DFT results

PET-MAD-S 1.6 (machine-learned potential) gives AgTaO3 (R-3c) an average volume per atom of 12 Å3/atom. In experiments on AgTaO3 (R3c), the volume is 12.10 Å³/atom (diffraction).